## Nb6MoRu [I4/mmm]
GGA-PBEsol results
formation energy: -0.15 eV per atom

## TaMoS2Se2 [P2/m]
rVV10 results
density of states within about 0.4 eV of the Fermi level: 0.548 states/eV per atom
shear modulus (Hill average): 27.03 GPa
Young's modulus (Hill average): 68.87 GPa
Poisson's ratio (Hill average): 0.274

## Ti6N2O [P-31m], (10-10) surface plane, thickness t = 13.4 Å
r²SCAN results
density of states within about 0.2 eV of the Fermi level: 0.628 states/eV per atom

## La2Pd6BSn [C2/m], neutral interstitial Sn (Sn_i), 30-atom simulation cell
GGA-PBEsol results
density of states within about 0.4 eV of the Fermi level: 0.471 states/eV per atom

## Hf3N [P6_322]
AM05 results
density of states within about 0.4 eV of the Fermi level: 0.542 states/eV per atom

## TlHgInCl6 [P312]
DD-RSH-CAM results
calculated band gap: 4.81 eV

## potassium nitride [P6_3/mcm]
r²SCAN results
lattice constant a: 7.737 Å
lattice constant c: 7.211 Å
measured: a = 7.798, c = 7.592 Å (diffraction)

## Rh6CoPt2, thin film exposing the (100) face, approximately 11 Å thick, indexed in the ordered unit cell, with Ir on the outermost Rh sites
HISS results
remark: doubtful: the cells may be in different spin or electronic states, so their differences needn't come from the stated change
density of states within about 0.2 eV of the Fermi level: 0.443 states/eV per atom
spin polarisation near the Fermi level: -32.99 %

## Ba5Ga2Al3Sn [P-6m2], Ga-site Cd (CdGa), sublattice concentration 1/6
GGA-PBEsol results
substitution energy: 0.59 eV

## Ba3Ga5 [P6_3/mmc], Ba-site Sr (SrBa) (18-fold site), sublattice concentration 1/12
r²SCAN results
density of states within about 0.4 eV of the Fermi level: 0.394 states/eV per atom

## ScGeTe3 [P2_1/m], nanosheet, 2L
r²SCAN results
calculated band gap: 0.00 eV

## MnFe2Ni3 [C2/m]
MACE-MPA-0 (machine-learned potential) results
remark: without LO-TO splitting
highest zone-center phonon frequency: 257 cm⁻¹